First-principles data

* (0001)-oriented Al1 Ga1 Y1 surface (P6₃/mmc): PBEsol surface energy 1.39 J/m2
* Mg3 Nb6 O11 (P3̄m1): r2SCAN volume 11.8 Å³/atom; vs expt.: volume = 11.80 Å³/atom (diffraction)
* Cu3 La2 Si5 (P4mm): PBEsol density 5.99 g/cm³, energy above competing phases 41 meV/atom, states at Fermi level 0.25 per eV per atom
* (321)-oriented Be1 Si2 Tc5 surface (I4/mcm): r2SCAN work function 4.52 eV
* (010)-oriented Ge1 I1 Sb1 Sn4 surface (Fdd2): r2SCAN surface energy 0.31 J/m2
* O3 Ti2 (Pbca): HSE06, on the structure from r²SCAN+U electronic permittivity 5.78; vs expt.: O3 Ti2 (R-3c): electronic permittivity = 31.2 (in the basal plane, IR reflectance oscillator fit)
* (0001)-oriented Cr1 N3 Re4 surface (P6̄m2), no spin: r2SCAN surface energy 1.10 J/m2
* Al2 La1 Si2 (P3̄m1): r2SCAN net moment 0.00 μB/atom
* zinc-blende MgSe (F-43m): r²SCAN+rVV10 calculated band gap 3.31 eV; vs expt.: band gap = 4.05 eV (zinc blende, 300 K)
* TiS2 (I-42d): HSE06 energy of formation -1.19 eV/atom; vs expt.: TiS2 (P-3m1): formation enthalpy = -400.8 kJ/mol (298.15 K)
* Al1 O6 Ta1 Ti1 (P4₂nm): r2SCAN energy of formation -3.22 eV/atom
* Cu4 O5 W1 (I4̄), temperature: 300: derived from AMSET without the carriers' screening of phonons (r²SCAN's bands fitted to HSE06's, with spin-orbit coupling), and from the phonons' Boltzmann equation (r²SCAN+U) peak figure of merit with holes at 600 K for the lattice scaled from 300 K 0.54
* Hf3 O8 Zr1 (I4̄2m): r2SCAN lattice thermal conductivity in its best direction at 300 K by the Boltzmann equation in r2SCAN 3.27 W/(m K)
* Pt1 Si1 Zr1 (F4̄3m), temperature: 300, bands: hse06, carriers: holes, doping: 19: r²SCAN's bands fitted to HSE06's (with spin-orbit coupling) band gap of the bands used, in HSE06 with spin-orbit coupling 1.60 eV
* Ta3Os (P4/mmm): PBEsol volume 16.6 Å³/atom
* (001)-oriented Mo2 N4 Zr1 surface (Cc): r2SCAN (remark: may be polar) surface energy 2.47 J/m2
* Au1 Cd2 Ga1 Te4 (I4̄2m), temperature: 600, bands: hse06, carriers: holes, doping: 19: phonons at Γ and the response to a field (r²SCAN+rVV10) static permittivity, as AMSET was given it 14.0, polar phonon's effective energy 16 meV
* Bi2 Nb1 Rb7 Sb2 (P2₁): r²SCANh calculated band gap 1.47 eV
* (112)-oriented Al1 Cu1 O2 surface (I4̄2d): r2SCAN surface energy 1.30 J/m2
* Al2 Mg1 S4 (I4̄3d): r2SCAN energy of formation -1.26 eV/atom
* Hf7 Ni3 S14 (P3̄), temperature: 300, bands: hse06, doping: 20: Boltzmann transport at a constant relaxation time (r²SCAN's bands fitted to HSE06's, with spin-orbit coupling) Seebeck coefficient with 10²⁰ holes per cm³ at 300 K from the bands alone 261 μV/K, conductivity mass with 10²⁰ holes per cm³ at 300 K 1.42 mₑ, complexity factor with 10²⁰ holes per cm³ at 300 K 3.8, peak power factor with holes at 300 K for 10 fs 20.7 μW/(cm K²), peak power factor with holes at 300 K for 10 fs along the best axis 36.8 μW/(cm K²), ratio of the best axis's peak power factor with holes at 300 K to the worst axis's at that doping 2.8
* GaAlO3 (Cc): r²SCAN, for one domain at 0 K size of the longitudinal piezoelectric coefficient d along c 1.6 pC/N
* Ir3 Ru1 Tm2 (P6₃/mmc): r2SCAN volume 17.3 Å³/atom
* B1 Be1 Pd2 (Amm2): linear response in r²SCAN electron-phonon coupling λ in r2SCAN 0.48